Simulation summary

At the PET-OMat-S (machine-learned potential) level, IrNiSi<sub>2</sub> in Pmm2 shows a formation energy of -0.5 eV/atom.

According to r2SCAN+D3(BJ), Rb2KBr3 in P-3m1 (remark: doubtful: it includes the strain energy of another functional's geometry) has a formation energy of -2.2 eV/atom.

At the PBEsol level, TiV<sub>2</sub>O<sub>4</sub> in Imma shows a bulk modulus of 192 GPa.

According to PBEsol, ordered Rb<sub>1.5</sub>K<sub>0.5</sub>S in P-4m2 has a lowest optical phonon at the zone centre (negative if imaginary) of 52.24 cm⁻¹, a mean electronic relative permittivity of 3.247, a long-wavelength refractive index (mean over directions) of 1.802 and a birefringence (extraordinary less ordinary index) of 0.001.

At the PBEsol level, LaAuGa<sub>6</sub> in P4/mmm ((100) biaxial strain, ε = +1%) shows a lowest optical phonon at the zone centre (negative if imaginary) of 46.25 cm⁻¹.

According to LDA, Ag<sub>8</sub>Ge in I4/mmm has a density of states within about 0.4 eV of the Fermi level of 0.282 states/eV per atom.

At the PBEsol+DMFT level, FePtNi in I4mm ((110) biaxial strain, ε = +0.8%) shows a calculated band gap of 0.0 eV.

According to r2SCAN, MgSrF2 in R-3m has a density of states within about 0.2 eV of the Fermi level of 0.273 states/eV per atom and a mean Fermi velocity of 5.518 10⁵ m/s.

At the SOGGA level, Ga<sub>2</sub>AlN<sub>2</sub>As in P3m1 shows a density of states within about 0.2 eV of the Fermi level of 0.177 states/eV per atom.

At the SevenNet-l3i5 (machine-learned potential) level, Ta<sub>4</sub>Nb<sub>7</sub>Mo in I4/mmm shows a lowest optical phonon at the zone centre (negative if imaginary) of 53.93 cm⁻¹.

At the HSE06 level, Mo2N in R-3m (at 4 GPa) shows a lowest optical phonon at the zone centre (negative if imaginary) of 136.4 cm⁻¹.

At the MGGAC level, MgHgSn<sub>2</sub>As<sub>4</sub> in I-4 shows a mean electron effective mass of 0.08 m_e.

According to SevenNet-0 (machine-learned potential), LaCuOTe in P4/nmm has a formation energy of -1.9 eV/atom.

According to PBEsol, PtAu<sub>2</sub>Al in I-4m2 has a formation energy of -0.4 eV/atom.

According to PBEsol, ZrMn<sub>3</sub>CoCu in R3m has a volume of 12 Å³/atom.

At the r2SCAN level, TiAu2Zn in P4/mmm (on the lattice of ScAu2Zn) (remark: doubtful) shows a Drude plasma energy (along c) of 5.287 eV.

According to PBEsol, BSiAsN<sub>4</sub> in R3 has a calculated smallest direct gap of 3.894 eV.

At the DSH level, CaHgF4 in P4/nmm (2 + 2 superlattice) shows a calculated band gap of 6.5 eV.

At the LDA level, Sr2AlVO6 in Fm-3m shows a hole mass (harmonic mean over directions) of 1.030 m_e, a shear modulus (Hill average) of 131.4 GPa, a Young's modulus (Hill average) of 322.8 GPa, an elastic constant C11 of 343.4 GPa and an elastic constant C12 of 125.4 GPa.

According to PET-OMAD-S (machine-learned potential), In<sub>2</sub>HfO<sub>5</sub> in Cmcm has a bulk modulus of 156 GPa.

According to PET-MAD-S 1.6+D3(BJ) (machine-learned potential), ordered In<sub>0.25</sub>Al<sub>0.75</sub>N in R3m has a volume of 12 Å³/atom.

At the PBEsol level, Cs<sub>4</sub>Mg<sub>2</sub>Cd<sub>2</sub>AsP<sub>3</sub> in Fmm2 shows an energy of mixing from Cs2MgCdP2 and Cs2MgCdAs2 in the P-4m2 structure of 1.702 meV/atom.

At the r2SCAN level, orthorhombic tridymite (SiO<sub>2</sub>) in C222<sub>1</sub> (uniaxial strain ε = -2% along [001]) shows a volume of 15 Å³/atom. In experiments on unstrained SiO2 (C2221), the volume is 15.08 Å³/atom (diffraction).

At the HSE06 level, LaYCN2O2 in P3m1 (at 10 GPa) shows a calculated band gap of 5.2 eV.

According to rev-vdW-DF2, intermetallic TaMoRu3Rh3 in P-6m2 has a formation energy of -0.3 eV/atom.

According to HSE06, BiAlO3 in P4mm has a calculated smallest direct gap of 3.612 eV.

According to WC, TaNb2TiC4 in P3m1 (remark: doubtful) has a density of states within about 0.2 eV of the Fermi level of 0.477 states/eV per atom.

At the PBEsol+DMFT level, IrRhZnGa in F-43m ((110) biaxial strain, ε = -3%) shows a largest lasting moment of a d shell in the paramagnet of 0.025 μB, a largest instantaneous moment of a d shell of 1.116 μB and a mass enhancement of the quasiparticles of 1.047.

According to PBEsol, Fr<sub>2</sub>PI<sub>3</sub>Br<sub>2</sub> in Cm has a mean electronic relative permittivity of 4.045 and a long-wavelength refractive index (mean over directions) of 2.011.

According to r2SCAN+rVV10, CdSnS<sub>2</sub> in P6<sub>3</sub>mc has a mean electron effective mass of 0.34 m_e.

According to r2SCAN+rVV10, Pd<sub>6</sub>CuNiZn<sub>4</sub> in I4/mmm (remark: doubtful: a missing or small moment may come from starting with too little spin, or none) has a density of states within about 0.4 eV of the Fermi level of 0.535 states/eV per atom.

According to rVV10, Hf<sub>2</sub>ZrRh in P4/mmm (uniaxial strain ε = +1.6% along [110]) has a volume of 20 Å³/atom.